BiMg2O2(PO4) (Cmcm, No. 63) by r²SCAN+rVV10 → density 5.25 g/cm³, energy above competing phases -2 meV/atom, cohesive energy 5.22 eV/atom
K2Nb3Se6 (Amm2, No. 38) by r²SCAN+rVV10 → bulk modulus 53 GPa
RbSb2Se4 (P-1, No. 2) by HSE06 hybrid DFT → computed least direct gap 1.98 eV, computed band gap with spin-orbit coupling 1.57 eV
double perovskite Sr2NiMoO6 (I4/m, No. 87) by PBE0 → formation energy -2.42 eV per atom; vs observed: formation enthalpy -2418 kJ/mol (powder, 298.15 K, drop solution calorimetry)